We ran PBE0 on farringtonite (Mg$_{3}$P$_{2}$O$_{8}$) and found that its calculated E$_{g}$^dir is 7.698 eV.
We ran GLLB-SC on LiCaAlF$_{6}$ (lithium calcium aluminium fluoride) [P$\bar{3}$1c] and found that its calculated E$_{g}$^dir is 13.58 eV. When it is measured, the band gap is 12.65 eV (single crystal, synchrotron VUV reflection and luminescence excitation spectra).
When Sc$_{3}$InN$_{4}$ [P4/mmm] is calculated with PBE0, the calculated E$_{g}$^dir is 2.042 eV.
We ran GW (G0W0 from PBE) on Ga3AlAs4 [P-4m2] and found that its calculated E$_{g}$^dir is 1.216 eV. As measured, Ga0.75Al0.25As (alloy, F-43m) has a band gap of 1.81 eV (film, 300 K, direct, reflectivity).
We ran DFT (PBEsol) on InAlPAs [Pmm2] and found that its calculated E$_{g}$^dir is 1.038 eV.
When PbSb2O6-type strontium metaantimonate (-3.6% biaxial strain in the (0001) plane) is calculated with PBE0@PBE, the calculated E$_{g}$^dir is 5.970 eV.
We ran DFT (PBEsol) on CdZnS$_{2}$ [P$\bar{6}$m2] (started as Amm2) and found that its calculated E$_{g}$^dir is 0.817 eV.
We ran DFT (PBEsol) on LaLuO$_{3}$ (lanthanum lutetium oxide) [P2$_{1}$/m] (-1% biaxial strain in the (001) plane) and found that its calculated E$_{g}$^dir is 4.036 eV. In the lab, unstrained LaLuO3 (perovskite, Pnma) shows an optical gap of 5.6 eV.
We ran HSE06@PBE on InYAl$_{2}$N$_{4}$ [Cm] and found that its calculated E$_{g}$^dir is 3.053 eV.
When LuBi$_{2}$O$_{4}$Cl [P4/mmm] (-1.5% biaxial strain in the (001) plane) is calculated with HSE06@PBE, the calculated E$_{g}$^dir is 3.092 eV.
When WMoSSe$_{3}$ [P3m1] (+2% uniaxial strain along [11-20]) is calculated with B3LYP, the calculated E$_{g}$^dir is 1.770 eV.
We ran DFT (PBEsol) on ScGa2Al3N6 [Cm] and found that its calculated E$_{g}$^dir is 3.075 eV.
We ran DFT (PBEsol) on LaYNb$_{2}$O$_{8}$ [C2] and found that its calculated E$_{g}$^dir is 3.720 eV.
When In$_{3}$GaTe$_{2}$Se$_{2}$ [C2] is calculated with DFT (PBEsol), the calculated E$_{g}$^dir is 0.240 eV.
We ran HSEsol on GeSi5 [Pmma] (at 3 GPa) and found that its calculated E$_{g}$^dir is 1.215 eV.
When Ba$_{3}$ZrSn$_{2}$O$_{9}$ [P4/mmm] is calculated with DFT-LDA, the calculated E$_{g}$^dir is 1.531 eV.
We ran DFT-LDA on SnGeO$_{2}$ [Cmc2$_{1}$] (at 2 GPa) and found that its calculated E$_{g}$^dir is 1.914 eV.
When AlH$_{3}$ (aluminum trihydride) [R$\bar{3}$c] (-2.25% biaxial strain in the (10-10) plane, other dimensions held) is calculated with HSE06@PBE, the calculated E$_{g}$^dir is 4.208 eV. Experiment gives unstrained AlH3 (R-3c) an optical gap of 3.72 eV (powder, UV-vis diffuse reflectance absorption edge).
We ran revPBE on CSi$_{5}$N$_{8}$ [I$\bar{4}$] (-1.5% uniaxial strain along [001]) and found that its calculated E$_{g}$^dir is 2.650 eV.
We ran optB86b-vdW on Tl$_{3}$ClBr$_{2}$ [P$\bar{6}$m2] and found that its calculated E$_{g}$^dir is 1.819 eV.
When YPO$_{4}$ (yttrium(III) phosphate) [I4$_{1}$/amd] (on the lattice of ScPO4) is calculated with HSE06 hybrid DFT, the calculated E$_{g}$^dir is 8.883 eV. Experimentally, unstrained YPO4 (I41/amd) has a band gap of 8.1 eV.
When PbSi3Ge4 [Amm2] is calculated with B3LYP (remark: doubtful: the k-mesh, or the interpolation on it, may be too coarse), the calculated E$_{g}$^dir is 0.605 eV.
We ran r2SCAN meta-GGA on HfTiO$_{4}$ (hafnium titanate) [P$\bar{4}$m2] and found that its calculated E$_{g}$^dir is 2.798 eV.
When ZnPbO2 [P4mm] is calculated with PBE0@PBE, the calculated E$_{g}$^dir is 3.736 eV.
We ran B3LYP on PbSb$_{2}$O$_{6}$ (lead metaantimonate) [R$\bar{3}$m] (at 1.5 GPa) and found that its calculated E$_{g}$^dir is 3.847 eV.
When BaPbZr$_{2}$O$_{6}$ [Cm] is calculated with PBE0@PBE, the calculated E$_{g}$^dir is 6.044 eV.
When GaAlO3 [Cm] is calculated with HSE06@PBE, the calculated E$_{g}$^dir is 5.115 eV. Measurements on GaAlO3 (alloy, R-3c) find a band gap of 6.45 eV (film, XPS energy-loss onset).
When Ga$_{2}$TeSe [P$\bar{6}$m2] (at 2 GPa) is calculated with DFT-LDA (remark: doubtful: the gap is so narrow that the bands may be crossed or inverted), the calculated E$_{g}$^dir is 0.078 eV. Experiment gives GaTe0.5Se0.5 (alloy, monoclinic, C2/m) a band gap of 1.8 eV (nanostructure, photoluminescence).
We ran HSE06 hybrid DFT on a 2D sheet of GeSc$_{2}$Te$_{4}$ and found that its calculated E$_{g}$^dir is 1.666 eV.
When NaBiF4 [R-3m] is calculated with DFT (PBE), the calculated E$_{g}$^dir is 4.452 eV.
When MgCdZn2O4 [Pm] is calculated with PBE0@PBE, the calculated E$_{g}$^dir is 3.093 eV.
When a 2D sheet of Sn$_{2}$SSe$_{3}$ is calculated with HSE06@PBE, the calculated E$_{g}$^dir is 1.563 eV.